Within DFT (PBEsol), Y2ScS3 (P-3m1) is found to have a volume of 19 Å³/atom. Within r2SCAN+rVV10, the (100) surface of magnesium indium telluride (I-4) is found to have a surface energy of 0.5 J/m2. C49 titanium disilicide (Cmcm) was studied in RPBE, where its adsorption energy of H by RPBE equals -0.14 eV, its adsorption energy of Cl by RPBE equals -1.24 eV and its adsorption energy of H less that of Cl by RPBE equals 1.10 eV. Within the study of doping limits (r2SCAN+rVV10, against HSE06's band edges), Hg<sub>4</sub>MgTe<sub>5</sub> (I-4) is found to have a p-type doping limit above the valence-band top of -0.08 eV, a n-type doping limit below the conduction-band bottom of -0.28 eV and a higher doping limit of -0.08 eV. Within r2SCAN+rVV10, I<sub>8</sub>Li<sub>2</sub>Mn<sub>3</sub> (R-3m) is found to have a largest atomic moment of 4.54 μB, a magnetisation of 0.00 T and a lead of parallel spins over the best other order of -3 meV per magnetic atom. GeS<sub>3</sub>Sc<sub>4</sub> (C2/m) was studied in r2SCAN+rVV10, where its net moment equals 0.0 μB/atom. Within r2SCAN meta-GGA, the (061) surface of Hf<sub>3</sub>OZr<sub>6</sub> (Cmc2<sub>1</sub>) (remark: on the Hf3Zr6O side of (061), with the saddle 0.46 eV below the gas) is found to have a barrier to splitting gaseous H2 in r2SCAN of 0 eV. The (111) surface of CrB-type AlHf (Cmcm) was studied in r2SCAN meta-GGA, where its work function equals 4.3 eV. Within HSE06 hybrid DFT, Ge<sub>2</sub>Se<sub>3</sub> (P-31m) is found to have a computed least direct gap of 1.30 eV. Within r2SCAN meta-GGA, Au<sub>4</sub>ScZr (P4/mmm) is found to have an energy of formation of -0.8 eV/atom. Within r2SCAN meta-GGA, Sc8Sb4S3 (R-3m) is found to have a computed band gap of 0.0 eV. The (102) surface of AlCu<sub>2</sub>InTe<sub>4</sub> (I-4) was studied in r2SCAN meta-GGA, where its surface energy equals 0.4 J/m2. Within r2SCAN meta-GGA, the (12-30) surface of Zr4Ti3 (P63/m) is found to have a surface energy of 1.9 J/m2. CaSiN2 (I-42d) (no spin) was studied in r2SCAN meta-GGA, where its computed least direct gap equals 4.69 eV. Experiment gives CaSiN2 (orthorhombic, Pbca) an optical gap of 4.16 eV (approximate value, diffuse reflection spectrum). Within r2SCAN+rVV10, cadmium indium sulfide (I-4) is found to have an energy of formation of -0.8 eV/atom. Ga<sub>2</sub>O<sub>5</sub>Sr<sub>2</sub> (Ima2) was studied in r2SCAN+rVV10, where its shear modulus equals 58 GPa and its Young's modulus equals 153 GPa. bixbyite In2O3 (Ia-3) (no spin) was studied in r2SCAN meta-GGA, where its volume equals 13 Å³/atom. When In2O3 (Ia-3) is measured, the volume is 12.94 Å³/atom (diffraction). NSiZr<sub>3</sub> (Cmcm) was studied in r2SCAN+rVV10, where its energy of formation equals -1.3 eV/atom. Within r2SCAN meta-GGA, the (111) surface of LaN<sub>2</sub> (C2/c) is found to have a surface energy of 0.8 J/m2. L21 AlNi<sub>2</sub>Sc was studied in r2SCAN meta-GGA, where its density equals 5.80 g/cm³, its energy above competing phases equals -5 meV/atom, its cohesive energy equals 4.85 eV/atom and its states at Fermi level equals 0.54 per eV per atom. Boron in an interstitial position in Se<sub>3</sub>TeZn<sub>4</sub> (R3m) was studied in r2SCAN+rVV10, where its volume that one added B atom takes up equals 18.2 Å³ and its change of the cell's net moment with one B atom added equals 1 μB. The (001) surface of Cd<sub>5</sub>Sr<sub>6</sub> (Immm) was studied in r2SCAN meta-GGA (remark: on the Sr2Cd side of (001), next to Sr), where its barrier to splitting adsorbed NH3 in r2SCAN equals 0.80 eV, its barrier to splitting gaseous NH3 in r2SCAN equals 0.10 eV and its transition-state energy for splitting NH3 in r2SCAN equals 0.101 eV. The (10-17) surface of BiIn<sub>2</sub>Te (R-3m) was studied in RPBE, where its surface energy equals 0.1 J/m2. spinel zinc thioaluminate was studied in r2SCAN+rVV10, where its shear modulus equals 51 GPa and its Young's modulus equals 130 GPa.